Simulation summary

[SCAN] Na6Si3OS8 (P21/c, No. 14): volume per atom = 21.5 Å³ per atom
[AM05] body-centered tetragonal NbO2 (I41/a, No. 88): volume per atom = 11.6 Å³ per atom [expt.: volume 11.68 Å³/atom (diffraction)]
[r2SCAN0] olivine-type Mg2GeSe4: volume per atom = 23.7 Å³ per atom
[revPBE] Cd2SiO4 (Fddd, No. 70): volume per atom = 13.4 Å³ per atom
[vdW-DF2] A15 IrNb3: volume per atom = 18.3 Å³ per atom [expt.: volume 16.92 Å³/atom (diffraction)]
[PBE0] CdI2-type SnSe2: volume per atom = 29.4 Å³ per atom [expt.: volume 25.73 Å³/atom (diffraction)]
[r2SCAN] MgSrF4 (P21, No. 4): volume per atom = 13.2 Å³ per atom [expt.: volume 13.31 Å³/atom (298 K, diffraction)]
[revTPSS] CoZr2 (I4/mcm, No. 140): volume per atom = 17.9 Å³ per atom [expt.: volume 18.62 Å³/atom (diffraction)]
[PET-OMat (a learned potential that was trained on PBE), at its own relaxed structure and not DFT's] C15 Co2Nb: volume per atom = 12.7 Å³ per atom [expt.: volume 12.95 Å³/atom (diffraction)]
[AM05] marcasite-type RuAs2 (Pnnm, No. 58): volume per atom = 16.4 Å³ per atom [expt.: volume 16.61 Å³/atom (diffraction)]
[HSE06] ErSi (Cmcm): volume per atom = 20.8 Å³ per atom [expt.: volume 20.49 Å³/atom (diffraction)]
[vdW-DF-cx] tetragonal AuCsI3 perovskite (I4/mmm, No. 139): volume per atom = 39.7 Å³ per atom [expt.: volume 41.49 Å³/atom (297 K, diffraction)]
[LDA] CrB-type NiB: volume per atom = 7.6 Å³ per atom [expt.: volume 8.02 Å³/atom (diffraction)]
[r2SCAN+D4] pyrochlore Re2Cd2O7: volume per atom = 12.2 Å³ per atom [expt.: volume 12.13 Å³/atom (diffraction)]
[PET-OMATPES (a learned potential that was trained on r2SCAN), at its own relaxed structure and not DFT's] dolomite (CaMgC2O6): volume per atom = 10.7 Å³ per atom [expt.: volume 10.72 Å³/atom (diffraction)]
[rev-vdW-DF2] Ta2Rb3AsS11 (Cc, No. 9): volume per atom = 25.9 Å³ per atom [expt.: volume 25.67 Å³/atom (100 K, diffraction)]
[revTPSS] CdYb2S4 (Fd-3m, No. 227): volume per atom = 24.9 Å³ per atom [expt.: volume 24.24 Å³/atom (diffraction)]
[MS2] InBr3 (C2/m, No. 12): volume per atom = 33.8 Å³ per atom [expt.: volume 30.33 Å³/atom (diffraction)]
[MACE-MPA-0 (a learned potential that was trained on PBE), at its own relaxed structure and not DFT's] A15 V3Ge: volume per atom = 13.1 Å³ per atom [expt.: volume 13.55 Å³/atom (diffraction)]
[revTPSS] Ba3GeS5 (Pnma): volume per atom = 27.6 Å³ per atom [expt.: volume 27.49 Å³/atom (296 K, diffraction)]
[HSE06] Hg3Cs2S4 (Ibam, No. 72): volume per atom = 30.4 Å³ per atom [expt.: volume 29.19 Å³/atom (293 K, diffraction)]
[r2SCAN+D4] Ba2HgS5 (Pnma): volume per atom = 27.6 Å³ per atom [expt.: volume 27.67 Å³/atom (293 K, diffraction)]
[r2SCAN+U] spinel Cr2CoO4 (Fd-3m, No. 227): volume per atom = 10.4 Å³ per atom [expt.: volume 10.34 Å³/atom (diffraction)]
[vdW-DF-cx] Hg3Se2Br2 (C2/m): volume per atom = 28.7 Å³ per atom [expt.: volume 28.79 Å³/atom (diffraction)]
[HSEsol] orthorhombic ZnGeN2: volume per atom = 11.1 Å³ per atom [expt.: volume 11.40 Å³/atom (diffraction)]
[HSEsol] CaGeO3 perovskite (Pnma): volume per atom = 10.1 Å³ per atom [expt.: volume 10.32 Å³/atom (diffraction)]
[BEEF-vdW] chalcopyrite CdSiAs2 (I-42d, No. 122): volume per atom = 25.1 Å³ per atom
[BEEF-vdW] Ag2MoI4O14 (C2/c): volume per atom = 16.6 Å³ per atom [expt.: volume 14.80 Å³/atom (293 K, diffraction)]
[r2SCANh] AlI3 (P21/c): volume per atom = 45.3 Å³ per atom [expt.: volume 41.17 Å³/atom (diffraction)]
[r2SCAN] β-K2SO4-type Tl2SeO4: volume per atom = 18.9 Å³ per atom [expt.: volume 18.91 Å³/atom (diffraction)]
[vdW-DF2] AlAgTe2 (I-42d, No. 122): volume per atom = 34.1 Å³ per atom [expt.: volume 29.31 Å³/atom (diffraction)]
[r2SCAN] CaSiN2 (Pbca): volume per atom = 12.0 Å³ per atom [expt.: volume 12.11 Å³/atom (150 K, diffraction)]